First-principles data

Formula, Space group, Case, expt., Method, Remark, Result
FePtSb, P-62m, at 6 GPa, -, LAK, -, density of states N(E) averaged over approximately EF ± 0.2 eV 0.511 states/eV per atom; degree of spin polarisation around EF -34.63 %; maximum local spin moment 2.982 μ_B
Cs2Se, Pnma, started as P21/c, -, SevenNet-0 (machine-learned potential), -, total energy with respect to the Fdd2 structure -61.58 meV atom⁻¹
Hf4ZnSi, I422, -, -, PBE, -, lattice parameter along the a axis 6.616 Å; unit-cell edge length c 5.258 Å; crystallographic density Dx 11.65 g/cc; mean NN distance 2.761 Å; shortest Zn nearest-neighbour distance 2.629 Å; maximum first-shell Zn–neighbour separation r_max 2.827 Å
BiIn3Se2Te4, Cm, -, -, LDA, doubtful: it includes the strain energy of another functional's geometry, formation energy -0.3 eV atom⁻¹
PbCdSe2, P3m1, -, -, PBEsol, -, formation energy -0.4 eV atom⁻¹
LiSbS2, C2/c, -, -, LDA, doubtful, volume per atom 19 Å^3/atom
2H delafossite copper gallium oxide, -, +1.6% biaxial strain in the (0001) plane, unstrained CuGaO2 (R-3m): volume 11.32 Å³/atom (diffraction), AM05, -, volume per atom 11 Å^3/atom
HfZrNbN3, P3m1, -, -, PET-OMAD-S (machine-learned potential), -, volume per atom 11 Å^3/atom
HfZrCl6, P312, at 4.5 GPa, -, PBE+D3(BJ), -, lattice parameter along the a axis 5.869 Å; unit-cell edge length c 5.645 Å; crystallographic density Dx 4.757 g/cc; mean NN distance 2.478 Å; shortest Cl nearest-neighbour distance 2.473 Å; maximum first-shell Cl–neighbour separation r_max 2.509 Å
Pb3Ti2SnO9, P4/mmm, at 12 GPa, -, TASK, -, calculated energy gap 2.5 eV
TaNbO5, Pm, -, -, HSE06@PBE, -, calculated energy gap 3.6 eV
RbKNb2O6, P4/mmm, +1.6% uniaxial strain along [001], -, PBE, -, CBM effective mass 0.37 mₑ
InSn, Cmme, at 1 GPa, -, PBE, -, density of states N(E) averaged over approximately EF ± 0.2 eV 0.470 states/eV per atom; mean magnitude of the group velocity on the Fermi surface 10.31 10⁵ m/s
VZrC2, P4/mmm, on the lattice of HfZrC2, -, PBEsol, -, density of states N(E) averaged over approximately EF ± 0.2 eV 0.587 states/eV per atom; mean magnitude of the group velocity on the Fermi surface 3.457 10⁵ m/s; maximum local spin moment 0.001 μ_B
ordered Ge0.5Si0.5O2, P-6m2, -, -, PBEsol, -, crystallographic density Dx 2.358 g/cc; mean NN distance 1.647 Å
NaSbVO4, P4_322, -, -, PBE+U, -, maximum local spin moment 1.890 μ_B
NiAgSi4, P4/mmm, -3% biaxial strain in the (001) plane, -, r²SCAN, -, density of states N(E) averaged over approximately EF ± 0.2 eV 0.367 states/eV per atom
PbZnTe2, P-6m2, -, -, PET-MAD-S 1.6+D3(BJ) (machine-learned potential), -, formation energy -0.3 eV atom⁻¹
ScPb2NbO6, Amm2, +2% biaxial strain in the (100) plane, -, PBE, -, volume per atom 15 Å^3/atom
ordered Sn0.5Ge0.25Si0.25, I2_12_12_1, -, -, PET-OMat-S (machine-learned potential), -, formation energy 0.1 eV atom⁻¹
Sn2S2SeTe, P3m1, -, -, PBE+D3(BJ), -, density of states N(E) averaged over approximately EF ± 0.2 eV 0.240 states/eV per atom
Mg2Bi, P-6m2, -, -, r²SCAN, -, formation energy 0.0 eV atom⁻¹
HfRu2TiO8, P4mm, -, -, mBJ, doubtful, hole effective mass mh* harmonically averaged over directions 4.913 mₑ
La2Co3, Cmce, +1% biaxial strain in the (001) plane, -, MACE-MPA-0 (machine-learned potential), -, E_strain 0.779 meV atom⁻¹; mean in-plane stress σ∥ (positive = tensile) 0.647 GPa
calcium iodide (CaI2), Pnnm, "+1.6% uniaxial strain along [010], other dimensions held", unstrained CaI2 (P-3m1): refractive index 1.8 (at 410 nm), r²SCAN, -, lowest optical-branch frequency at the BZ center (negative for an imaginary mode) 29.26 1/cm; ⟨ε∞⟩ 3.516; directionally averaged long-wavelength refractive index 1.875
Ba2HfZrTe6, P-3m1, -, -, PBE, -, density of states N(E) averaged over approximately EF ± 0.2 eV 0.362 states/eV per atom
WZ indium(III) arsenide, -, -, "InAs (F-43m): Poisson's ratio 0.3, microindentation hardness 380 kgf/mm², longitudinal speed of sound 4.2 km/s, transverse speed of sound 2.35 km/s; InAs (zinc blende, F-43m): Debye temperature 247 K", GFN1-xTB (tight binding), -, elastic constant C44 11.19 GPa; ν_VRH 0.378; Vickers hardness (empirical model) 2.126 GPa; polycrystalline longitudinal elastic wave velocity vl 3.581 km s⁻¹; aggregate shear-wave velocity VS 1.585 km s⁻¹; Debye temperature derived from elastic moduli 175.2 K
pyrochlore Hg2Ta2O7, -, -, -, PBEsol, -, ν_VRH 0.303; polycrystalline longitudinal elastic wave velocity vl 5.176 km s⁻¹; aggregate shear-wave velocity VS 2.751 km s⁻¹; Debye temperature derived from elastic moduli 388.4 K
manganese distannide (MnSn2), I4/mcm, -0.75% biaxial strain in the (100) plane, "unstrained MnSn2 (CuAl2 (C16) type, I4/mcm): ordered moment 2.36 μB (for Mn, 77 K, neutron diffraction)", WC, -, density of states N(E) averaged over approximately EF ± 0.2 eV 0.541 states/eV per atom; degree of spin polarisation around EF -31.17 %; maximum local spin moment 2.288 μ_B
MoTi2VO8, Cmm2, -, -, PBE, -, formation energy -2.6 eV atom⁻¹
Mo2SSe2Te, P3m1, +6.75% shear strain between [11-20] and [0001], -, GW (G₀W₀@PBE), doubtful, calculated energy gap 0.8 eV
Sr2RuSnO6, P4/mbm, -, -, PBE, -, crystallographic density Dx 6.235 g/cc; mean NN distance 2.145 Å; lattice parameter along the a axis 5.611 Å; unit-cell edge length c 8.308 Å